Calculated properties

With r2SCAN+rVV10, we obtain for Sn2PuCsBr8 in P-1 a conduction-band effective mass at 2° from [1−10] of 11 mₑ.
With r2SCAN, we obtain for CsU2O4F5 in Cmcm a 5p orbital population per Cs atom (occupied states) of 6.0, a barycentre of the filled part of the Cs 5p band referenced to the valence band edge E_v of -5.48 eV, a 6d orbital population per U atom (occupied states) of 1.5, a barycentre of the filled part of the U 6d band referenced to the valence band edge E_v of -3.17 eV, a 5f orbital population per U atom (occupied states) of 2.6 and a barycentre of the filled part of the U 5f band referenced to the valence band edge E_v of -1.48 eV.
With r2SCAN, we obtain for In4AuPtSr2 in Amm2 a heat of formation of -0.71 eV/atom.
Calculations on GdFrTe4 in P4/nbm with r2SCAN+rVV10 yield an absolute local spin moment on Gd including SOC of 7.04 μB.
With r2SCAN, we obtain for WSb2O6 in P-1 a shortest W–O distance of 1.79 Å and a shortest Sb–O distance of 1.99 Å.
Calculations on Pt2CaGe in Cmcm with r2SCAN yield a spectral width of the indefinite-permittivity range of 0.20 eV and an average interband ε₂ between 800 and 2500 nm of 27.
With r2SCAN, we obtain for Mo2Ti6Zr in P-3m1 a shortest Ti–Mo distance of 2.53 Å, a nearest-neighbour Ti–Ti distance of 2.69 Å and a shortest Zr–Ti distance of 2.91 Å.
With HSE06, we obtain for Fr2TlScF6 in Fm-3m a theoretical E_g of 6.26 eV.
Calculations on ZnCuP4O12 in C2/c with r2SCAN yield a m_e*[001] of 14 mₑ and an effective mass of electrons along the crystallographic b axis of 30 mₑ.
Calculations on In2RhNiMg2Li2 in P-4m2 with r2SCAN yield a 5p orbital population per In atom (occupied states) of 3.0 and a band center ε_5p − E_F of occupied In states of -2.61 eV.
Calculations on SrCa3Si2 in Pmc21 with r2SCAN yield an energy above hull (E_hull) of 6 meV per atom, a cohesive energy of 3.44 eV/atom and a density ρ of 2.52 g/cc.
With r2SCAN+rVV10, we obtain for KErSnCl6 in P312 an electron DOS effective mass of 2.4 mₑ, an effective density of states for electrons at room temperature of 9.5e+19 cm⁻³, an energy distance from the lowest conduction band to the next of 0.36 eV, a hole effective mass m_p* of 5.6 mₑ, a valence-band density-of-states effective mass of 7.1 mₑ and an effective DOS N_v (T = 300 K) of 4.8e+20 cm⁻³.
With HSE06, we obtain for AlCuBr2Cl2 in C2 a theoretical lowest direct bandgap of 4.40 eV and a theoretical E_g^SOC of 4.36 eV. When AlCuBr2Cl2 (alloy, P-42c) is measured, the optical gap is 4.39 eV (diffuse reflectance onset).
Calculations on BaCuBr4 in I-4m2 with r2SCAN+rVV10 yield a CBM effective mass of 6.80 mₑ.
Calculations on Sn7Au2Ba3 in Cmmm with r2SCAN yield a real part of the dielectric function at 633 nm of -6.4 and an optical dielectric constant (imaginary part, 633 nm) of 17.
With r2SCAN, we obtain for Ga3ZnSc3Ge2 in P-62m a spectral position of the reflectivity minimum of 560 nm and a dip reflectivity R_dip of 53 %.
With r2SCAN, we obtain for GaZnNiCo in F-43m a reflectivity for light of wavelength 450 nm of 45 %, a reflectivity for light of wavelength 550 nm of 53 %, a reflectivity for light of wavelength 633 nm of 63 % and a reflectivity for light of wavelength 650 nm of 63 %.
With r2SCAN, we obtain for Au2CuMn in I4/mmm a L* (CIELAB colour) of 81, a CIELAB red-green coordinate a* of 2, a b* of 0.00 and a chroma in the CIE L*a*b* colour space of 2.
With r2SCAN, we obtain for PdLaCa in P2_1/c a V_zz at the Ca nucleus of 1.91 ×10²¹ V/m², an electric field gradient asymmetry η at the calcium nucleus of 0.17, a magnitude of C_Q(Ca) of 1.88 MHz, a highest-frequency Ca NQR line of 0.403 MHz, a V_zz at the La nucleus of -6.93 ×10²¹ V/m² and an electric field gradient asymmetry η at the lanthanum nucleus of 0.57.
Calculations on V2CrO4 in I4_1/a with r2SCAN+U shifted to the HSE06 gap yield a refractive index extrapolated to infinite wavelength of 2.50, a clamped-ion dielectric permittivity ε(∞) of 6.27, an index of refraction at 589 nm of 3.21, a double refraction at long wavelengths of 0.085, a birefringence at 589 nm of 0.036 and a photon energy at which the direct absorption coefficient reaches 1 μm⁻¹ of 2.17 eV.
Calculations on C26H48N2O4 in P-1 with r2SCAN+rVV10 shifted to the HSE06 gap yield a photon energy at which the direct absorption coefficient reaches 1 μm⁻¹ of 4.79 eV, a theoretical excess of the optical onset over the energy gap of 0.02 eV, a photon energy at which the direct absorption coefficient reaches 10 μm⁻¹ of 5.60 eV, a direct absorption coefficient at 589 nm of 0.00 per μm and an ideal PCE at 0.5 μm absorber thickness (direct transitions only) of 0.0 %.
With r2SCAN, we obtain for D019 Rh3Mo a plasma frequency of 4.93 eV, a root mean square (RMS) electron velocity on the Fermi surface of 3.99 ×10⁵ m/s, a ρ_0λ product of 8.97 ×10⁻¹⁶ Ω m², a minimum plasma energy ħω_p of 4.84 eV, a maximum plasma frequency of 5.10 eV and a ρλ product along the best axis of 7.73 ×10⁻¹⁶ Ω m².
Calculations on TaLaN3 in P2_1/c with r2SCAN yield a mean La Bader volume of 18.5 Å³, a mean Ta Bader volume of 10.7 Å³ and a mean N Bader volume of 13.0 Å³.
Calculations on Bi6SnSe10 in R-3m with r2SCAN yield a bandgap (r2SCAN, SOC not included) of 0.58 eV.